Simulation summary

With DFT (PBE), we obtain for niningerite (magnesium sulphide) an effective mass of electrons of 0.35 m_e.
Calculations on rock-salt calcium monotelluride (at 1 gigapascals) with DFT-LDA yield an effective mass of electrons of 0.29 m_e.
With r2SCAN meta-GGA, we obtain for trigonal In2GaN3 in P-3m1, trigonal an effective mass of electrons of 0.11 m_e.
With r²SCAN+D3(BJ), we obtain for tetragonal GaBP2 in P-4m2, tetragonal an effective mass of electrons of 0.25 m_e.
With WC, we obtain for rhombohedral KO3Br in R3m, rhombohedral (+1.2% (0001) biaxial strain) an effective mass of electrons of 0.68 m_e.
With PBE+D3(BJ), we obtain for wurtzite boron monophosphide an effective mass of electrons of 0.35 m_e. Experiment gives BP (zincblende, F-43m) an electron mass of 0.67 m_e (300 K).
Calculations on K2PtBr4 in P4/mmm (-2% biaxial strain in the (001) plane) with r2SCAN meta-GGA yield an effective mass of electrons of 0.67 m_e.
With PBE+D3(BJ)+SOC, we obtain for rock-salt barium sulphide in Fm-3m, cubic (+0.5% (001) biaxial strain) (remark: doubtful) an effective mass of electrons of 0.44 m_e.
Calculations on LiYS2 in R-3m with r²SCAN+rVV10 yield an effective mass of electrons of 0.46 m_e.
Calculations on tetragonal TiSiC2 in P-4m2, tetragonal (-2% (110) biaxial strain) with DFT (PBE) yield an effective mass of electrons of 0.51 m_e.
With PBE+D3, we obtain for CaF2 in Fm-3m (+2% biaxial strain in the (111) plane) an effective mass of electrons of 0.55 m_e.
Calculations on zinc-blende boron nitride (-3% (110) biaxial strain, out-of-plane dimension fixed) with DFT (PBEsol) yield an effective mass of electrons of 0.38 m_e.
With DFT (PBEsol), we obtain for trigonal BeZnS2 in P3m1, trigonal (uniaxially strained by -2% along [0001]) an effective mass of electrons of 0.46 m_e.
With LDA (VWN), we obtain for AlH3 in R-3c an effective mass of electrons of 0.31 m_e.
With DFT-LDA, we obtain for zinc-blende InP in F-43m (at 2 GPa) an effective mass of electrons of 0.06 m_e. When InP (zincblende, F-43m) at ambient pressure is measured, the electron mass is 0.077 m_e (300 K).
With TPSS, we obtain for cubic Cu2O (dicopper oxide) in Pn-3m, cubic an effective mass of electrons of 0.93 m_e. In experiments on it, the electron mass is 0.99 m_e (cuprite).
With GLLB-SC, we obtain for wurtzite AlN in P63mc (-1% biaxial strain in the (0001) plane) an effective mass of electrons of 0.33 m_e.
Calculations on CuAu-ordered Ga0.5Al0.5As in P-4m2, tetragonal (uniaxially strained by +1.6% along [001]) with DFT (PBEsol) (remark: doubtful) yield an effective mass of electrons of 0.07 m_e.
Calculations on trigonal MgCd2Te3 in P3m1, trigonal with r2SCAN meta-GGA yield an effective mass of electrons of 0.13 m_e.
With PBE+D3(BJ), we obtain for ZnO (zinc(II) oxide) (at 2 gigapascals) an effective mass of electrons of 0.15 m_e. When ZnO (P63mc) at ambient pressure is measured, the electron mass is 0.27 m_e (mean value).
With TPSS, we obtain for wurtzite GeC in P63mc (at 4.5 GPa) an effective mass of electrons of 0.33 m_e.
Calculations on tetragonal YScAl2N4 in P4mm, tetragonal with mBJ (remark: doubtful) yield an effective mass of electrons of 0.39 m_e.
With rev-vdW-DF2, we obtain for rhombohedral AlBNAs in R3m, rhombohedral an effective mass of electrons of 0.35 m_e.
With r2SCAN meta-GGA, we obtain for BeTe in F-43m an effective mass of electrons of 0.36 m_e.
With DFT-LDA, we obtain for rhombohedral KYTe2 in R-3m, rhombohedral an effective mass of electrons of 0.43 m_e.
With DFT (PBE), we obtain for antifluorite Rb2Te in Fm-3m an effective mass of electrons of 0.30 m_e.
Calculations on rhombohedral ordered Sc0.5Al0.5N in R3m, rhombohedral with BLYP (remark: doubtful: the k-points may have missed a band edge, or a crossing of bands) yield an effective mass of electrons of 1.82 m_e.
Calculations on zinc-blende AlAs in F-43m (-3.6% uniaxial strain along [110], other dimensions held) with r2SCAN meta-GGA (remark: doubtful) yield an effective mass of electrons of 0.31 m_e. When unstrained AlAs (F-43m) is measured, the electron mass is 0.71 m_e (density-of-states, X minimum).
Calculations on cubic InB3N4 in P-43m, cubic with PBEsol+D3 yield an effective mass of electrons of 0.87 m_e.
Calculations on zinc-blende Si0.5Ge0.5 (at 1.5 gigapascals) with GFN1-xTB (tight binding) yield an effective mass of electrons of 0.30 m_e.
With GLLB-SC, we obtain for vacancy-ordered double perovskite cesium hexachlorostannate(IV) in Fm-3m, cubic (+1% (001) biaxial strain, out-of-plane dimension fixed) an effective mass of electrons of 0.75 m_e.
With PW91, we obtain for O3-NaScO2 (+1% (0001) biaxial strain) an effective mass of electrons of 1.25 m_e.